First-principles data

At the Stillinger-Weber (force field) level, ZnHgSeS [Cc, no. 9] (-1.2% axial strain in the [010] direction) shows a lowest q = 0 optical phonon frequency ν_opt (minus sign if imaginary) of 77.81 cm⁻¹.
According to HSE, MgZnCd5Te7 [Cm] (at 4 GPa) has a unit-cell edge length a of 31.91 Å, a b of 4.462 Å, a cell length c of 6.303 Å, a theoretical density of 5.831 g/cm3, an avg. NN distance r_NN of 2.702 Å and a minimum first-shell coordination distance d_min of Cd of 2.759 Å.
At the GGA-PBEsol level, rutile SnO2 shows a cell volume per atom of 12.2 A^3/atom. In experiments on it, the volume is 11.91 Å³/atom (diffraction).
At the GGA-PBEsol level, Ca2MgN2 [C2/m] (-0.5% biaxial strain in the (001) plane) shows a lowest q = 0 optical phonon frequency ν_opt (minus sign if imaginary) of 147.7 cm⁻¹.
At the HSE level, W2CdBaO8 [I-4m2, no. 119] shows a theoretical E_gap of 4.68 eV.
At the HSE level, Ag2MgSiTe4 [I-42m, no. 121] (biaxially strained by -3% in the (100) plane) shows a theoretical E_gap of 1.34 eV.
According to SevenNet-0 (machine-learned potential), YZnGa2 [P4/mmm] (remark: without LO-TO splitting) has a highest optical phonon frequency at Γ of 165 cm⁻¹.
At the HSE level, InTi2C MAX phase (-1.5% axial strain in the [0001] direction) shows a cell volume per atom of 14.7 A^3/atom.
At the WC level, PbMn3 [P4mm, no. 99] shows a near-Fermi-level density of states (DOS, window half-width ≈ 0.4 eV) of 0.923 states/eV per atom and a maximum atom-resolved spin moment of 2.890 μ_B.
According to GGA-PBEsol, BaCaW2O8 [I-4] has a formation energy per atom of -2.67 eV per atom.
According to r2SCAN+rVV10, SnTiTe4 [P3m1, no. 156] (biaxially strained by +1.5% in the (0001) plane) has a lowest q = 0 optical phonon frequency ν_opt (minus sign if imaginary) of 17.59 cm⁻¹.
According to GGA-PBEsol, Zn2BeMnO4 [I-42m, no. 121] (-1.6% axial strain in the [110] direction) has a cell volume per atom of 10.4 A^3/atom.